DFT results

We ran DFT (r2SCAN) on MgYNS in No. 123 and found that its formation energy is -1.6 eV per atom.
As measured, AlN (wurtzite, P63mc) has a formation enthalpy of -318.4 kJ/mol (300 K). We ran DFT (LDA) on AlN in P42/mnm and found that its formation energy is -1.7 eV per atom.
We ran DFT (r2SCAN) on Cd<sub>2</sub>AgGaTe<sub>4</sub> in No. 121 and found that its formation energy is -0.4 eV per atom.
When Ba<sub>2</sub>SrMn<sub>2</sub>O<sub>8</sub> in No. 166 is calculated with DFT (r2SCAN), the formation energy is -2.5 eV per atom.
We ran r2SCAN+SOC on Au<sub>5</sub>Al<sub>3</sub> in No. 65 (remark: doubtful: it includes the strain energy of another functional's geometry) and found that its formation energy is -0.3 eV per atom.
We ran rVV10 on In3GaSe4I4 in P1 and found that its formation energy is -0.6 eV per atom.
We ran MS0 on Pb<sub>3</sub>Sn<sub>2</sub>S<sub>3</sub>Se<sub>2</sub> in No. 160 and found that its formation energy is -0.4 eV per atom.
When CoNiAg in No. 107 is calculated with BEEF-vdW, the formation energy is 0.2 eV per atom.
When SrGa<sub>4</sub>S<sub>7</sub> in No. 15 is calculated with DFT (LDA) (remark: doubtful: it includes the strain energy of another functional's geometry), the formation energy is -1.0 eV per atom.
When ordered Sr<sub>0.5</sub>Ca<sub>0.5</sub>O in No. 123 is calculated with r2SCAN+D3(BJ)-ATM, the formation energy is -3.1 eV per atom.
When K4CdBi2 in R-3m is calculated with PBEsol+D3, the formation energy is -0.3 eV per atom.
In experiments on CaAg (Cmcm), the formation enthalpy is -56 kJ/mol (by solution calorimetry). We ran DFT (r2SCAN) on CaAg in No. 63 and found that its formation energy is -0.3 eV per atom.
We ran MS2 on LiRuBr<sub>6</sub> in No. 148 (remark: not the ground state; doubtful: it includes the strain energy of another functional's geometry) and found that its formation energy is -0.6 eV per atom.
We ran hybrid DFT (HSE06) on NbRuCu in No. 107 (remark: doubtful: it includes the strain energy of another functional's geometry) and found that its formation energy is -0.2 eV per atom.
When Cu2Sb (P4/nmm) is measured, the formation enthalpy is -2.75 kcal/mol, or -0.0398 eV/atom. We ran hybrid DFT (HSE06) on dicopper antimonide in No. 225 and found that its formation energy is 0.1 eV per atom.
When ZrRuRhGa in No. 216 is calculated with DFT (LDA), the formation energy is -0.8 eV per atom.
When YInSiGeO<sub>7</sub> in No. 1 is calculated with DFT (LDA) (remark: doubtful: it includes the strain energy of another functional's geometry), the formation energy is -2.7 eV per atom.
We ran MACE-MPA-0 (machine-learned potential) on Lu<sub>2</sub>Sc<sub>4</sub>TaO<sub>12</sub> in No. 1 and found that its formation energy is -3.5 eV per atom.
We ran DFT (PBEsol) on Ta<sub>2</sub>NbCN<sub>2</sub> in No. 44 and found that its formation energy is -1.0 eV per atom.
When In<sub>2</sub>B<sub>2</sub>PAs<sub>3</sub> in No. 8 is calculated with DFT (PBEsol), the formation energy is 0.2 eV per atom.
We ran PET-OMAD-S (machine-learned potential) on tetragonal Ag2BeI4 in I-42m and found that its formation energy is -0.5 eV per atom.
When Al2AsPSe6Te2 in P1 is calculated with vdW-DF-cx (remark: doubtful: it includes the strain energy of another functional's geometry), the formation energy is -0.2 eV per atom.
We ran TM on ordered WTaS<sub>3.5</sub>Se<sub>0.5</sub> in No. 156 (remark: doubtful: it includes the strain energy of another functional's geometry) and found that its formation energy is -1.0 eV per atom.
When CuHg2GaTe4 in I-42m is calculated with hybrid DFT (HSE06), the formation energy is -0.3 eV per atom.
When WRu3Ge4 in R3 is calculated with DFT (PBEsol), the formation energy is -0.2 eV per atom.
We ran BEEF-vdW on D1a WNi<sub>4</sub> and found that its formation energy is -0.1 eV per atom.
When AgCuAl<sub>2</sub>Se<sub>4</sub> in No. 82 is calculated with PET-MAD-S 1.6+D3(BJ) (machine-learned potential), the formation energy is -0.7 eV per atom.
We ran DFT (r2SCAN) on NbW<sub>2</sub>VC<sub>4</sub> in No. 35 and found that its formation energy is -0.2 eV per atom.
When Hf<sub>3</sub>S<sub>2</sub>Se<sub>2</sub>Te<sub>2</sub> in No. 156 is calculated with DFT (r2SCAN) (remark: doubtful: it includes the strain energy of another functional's geometry), the formation energy is -1.4 eV per atom.
We ran PET-OMat-S (machine-learned potential) on ordered In<sub>0.25</sub>Al<sub>0.75</sub>P<sub>0.75</sub>As<sub>0.25</sub> in No. 156 and found that its formation energy is -0.5 eV per atom.
When EuCo<sub>2</sub>P<sub>2</sub> in No. 139 is calculated with DFT (PBEsol), the formation energy is -1.0 eV per atom.
We ran DFT (PBEsol) on Ga<sub>2</sub>AlPSb<sub>2</sub> in No. 44 and found that its formation energy is -0.2 eV per atom.